First-principles data

Task: estimate the HSE06+D3 result for O8Sn3Ti [Immm].
Answer: volume per atom 11 Å^3/atom

Task: estimate the r2SCAN+rVV10 result for AgCNO [Cmcm].
Answer: volume per atom 14 Å^3/atom

Task: estimate the DFT (r2SCAN) result for C2CrSc [P6_3/mmc].
Answer: volume per atom 10 Å^3/atom

Q: What does r2SCAN+rVV10 give for CsHf2(AsO4)3 [R-3c]?
A: The volume per atom is 16 Å^3/atom.

Q: What does DFT (r2SCAN) give for HfMn2 [P6_3/mmc]?
A: The volume per atom is 16 Å^3/atom.
Experiment gives it a volume of 14.79 Å³/atom (diffraction).

Q: What does r2SCAN+rVV10 give for Co4NdSn6 [I-42m]?
A: The volume per atom is 19 Å^3/atom.

Task: estimate the DFT (r2SCAN) result for AlCu2Ni3 [P4mm].
Answer: volume per atom 11 Å^3/atom

Q: What does HSE06+D3 give for CdCsSmTe3 [Cmcm]?
A: The volume per atom is 36 Å^3/atom.
As measured, it has a volume of 37.87 Å³/atom (293 K, diffraction).